With PBE, we obtain for TaRuCu₂ (space group P4/mmm) a Debye temperature from elastic wave velocities of 319.6 K.
With TASK, we obtain for InB₂N₃ (space group P3m1) (uniaxial [0001] strain of -1.2%) a calculated energy band gap of 0.41 eV.
With r²SCAN, we obtain for B2 KBr a harmonic average of the effective mass of holes over crystal directions of 1.116 mₑ, a Hill shear modulus of 10.15 GPa, a VRH Young's modulus of 25.85 GPa, a C11 of 45.75 GPa and a C12 of 5.61 GPa. In the lab, KBr (cubic, Fm-3m) shows a Young's modulus of 26.9 GPa (single crystal). In the lab, KBr (rocksalt, Fm-3m) shows a shear modulus of 7.2 GPa.
With PBEsol, we obtain for MoF₃ (space group R3̄c) an atomic volume of 14.7 A^3/atom. Experiment gives it a volume of 14.10 Å³/atom (diffraction).
Calculations on YAlBN₃ (space group P3̄m1) with rVV10 yield an atomic volume of 14.1 A^3/atom.
With PBEsol, we obtain for MnSe (space group P6₃/mmc) (+2.4% (112̄0) biaxial strain) (remark: not the ground state) a (112̄0) out-of-plane strain of -1.576 %.
With PBE+D3(BJ), we obtain for BiSbTe₃ (space group Cm) a relative energy vs. P2/m ordering of 0.853 meV atom⁻¹.
Calculations on TaNbC (space group P3m1) (P3m1 order with 50% unlike pairs) with r²SCAN yield an electronic density of states near the Fermi level (within about 0.4 eV) of 0.291 states/eV per atom and an E − E(P3m1 order, 33% unlike pairs) of -1.762 meV atom⁻¹.
Calculations on TaNb4N5 (space group Cm) (-2% uniaxial strain along [001]) with PBEsol yield a calculated energy band gap of 0.00 eV.
With optB88-vdW, we obtain for CaLa2Hf (space group P-3m1) an atomic volume of 34.0 A^3/atom.
With SevenNet-l3i5 (machine-learned potential), we obtain for Tl₆ClBr₅ (space group C2/m) a formation energy per atom of -0.93 eV/atom.
With PBEsol, we obtain for Ge2SiN4 (space group Imma) (+1.8% shear strain between [001] and [100]) an E(ε) − E(0) of 2.446 meV atom⁻¹ and a shear stress τ of 4.596 GPa.
With MACE-MPA-0 (machine-learned potential), we obtain for Ti₂HfCN₂ (space group I4/mmm) a formation energy per atom of -1.49 eV/atom.
Calculations on Pt₃Al₃BC (space group Amm2) with PBE yield a formation energy per atom of 0.18 eV/atom.
With PBEsol, we obtain for Y₂GeSiO₇ (space group Cm) (+1% (001) biaxial strain) a longest O bond length in the first coordination shell of 1.758 angstrom and a (001) out-of-plane strain of -1.186 %.
Calculations on rutile HfO2 (space group P42/mnm) with PBE yield a harmonic average of the effective mass of holes over crystal directions of 2.053 mₑ.
Calculations on Mg₂ZnO₃ (space group I4/mmm) (-0.8% (001) biaxial strain) with PBEsol yield an atomic volume of 9.4 A^3/atom.
Calculations on Mg₂PbSn₂S₅ (space group I4/mmm) (+2% (001) biaxial strain, out-of-plane dimension fixed) with PBE yield an E(ε) − E(0) of 7.221 meV atom⁻¹ and an average in-plane stress (tensile positive) of 2.448 GPa.
Calculations on Nb2Mo4IrPt (space group Pm) with LDA yield a lowest optical-branch frequency at the BZ center (negative for an imaginary mode) of 71.85 cm-1.
Calculations on ScAlN₂ (space group R3̄m) with PBE yield a static εr of 36.8.
With GFN1-xTB (tight binding), we obtain for Ga₃AlP₃As (space group Cm) an atomic volume of 22.4 A^3/atom.
Calculations on alpha-CoSO₄ (+2.4% (100) biaxial strain) with SevenNet-0 (machine-learned potential) yield an atomic volume of 11.9 A^3/atom. Measurements on unstrained CoSO4 (Pnma) find a volume of 11.45 Å³/atom (diffraction).
Calculations on beta-Si₃N₄ (P63/m before relaxation) with PBE yield an atomic volume of 10.7 A^3/atom. Measurements on Si3N4 (P63/m) find a volume of 10.40 Å³/atom (295 K, diffraction).
With PET-OMat-S (machine-learned potential), we obtain for Heusler Ni₂MnIn an atomic volume of 13.8 A^3/atom. Experiment gives Ni2MnIn (Fm-3m) a volume of 14.01 Å³/atom (diffraction).